First-principles data

When Ni2VZrSi4 (P4mm, No. 99) is calculated with PET-OMat-S (machine-learned potential), the elastic constant C44 is 116.6 GPa, the Poisson's ratio (Hill average) is 0.250, the longitudinal speed of sound in a polycrystal is 6.846 km/s, the transverse speed of sound in a polycrystal is 3.952 km/s and the elastic Debye temperature is 544.2 K. When Ru3FeCa2Si2P2 (Ima2, No. 46) is calculated with PET-OMat-S (machine-learned potential), the formation energy is -0.8 eV per atom. When VTaNa2S4 (P-6, No. 174) is calculated with DFT-HSE06 (remark: doubtful: two programs disagree under PBEsol), the median energy of the optical transitions is 4.072 eV. We ran MS-B86bl on PbNiLuLi (F-43m, No. 216) and found that its hole mass (harmonic mean over directions) is 0.223 m_e. We ran DFT-PBEsol on CoTi6S2 (P-62m, No. 189) and found that its theoretical band gap is 0.0 eV. When SnCd4Te5 (I4/mmm, No. 139) is calculated with DFT-r2SCAN, the volume is 29 Å³ per atom. We ran PET-OMat-S+D3(BJ) (machine-learned potential) on Au3LiNa2C6 (R32, No. 155) and found that its volume is 19 Å³ per atom. When AuIrBa2 (R3m, No. 160) ((0001) biaxial strain, ε = +1.2%) is calculated with DFT-r2SCAN, the strain normal to the (0001) plane is -0.617 %. Experiment gives C6H6N2OS2 (P21) at ambient pressure a volume of 11.79 Å³/atom (203 K, diffraction). We ran r2SCAN+D3(BJ) on C6H6N2OS2 (P21, No. 4) (external pressure of 1 GPa) and found that its volume is 11 Å³ per atom. We ran DFT-r2SCAN on Co2Pu (Fd-3m, No. 227) and found that its density of states within about 0.2 eV of the Fermi level is 2.061 states/eV per atom, its spin polarisation near the Fermi level is 29.94 % and its largest spin moment on one atom is 4.458 μB. Experiment gives unstrained Fe (bcc, Im-3m) an ordered moment of 2.2 μB (for Fe, 0 K, neutron diffraction). We ran PBEsol+SOC on alpha-iron ((110) biaxial strain, ε = +3%) and found that its density of states within about 0.2 eV of the Fermi level is 0.933 states/eV per atom, its largest spin moment on one atom is 2.169 μB and its largest orbital moment on one atom, in size is 0.047 μB. We ran r2SCAN+rVV10 on SrGe2P2 (R-3m, No. 166) (uniaxial [0001] strain of -0.75%) and found that its volume is 22 Å³ per atom.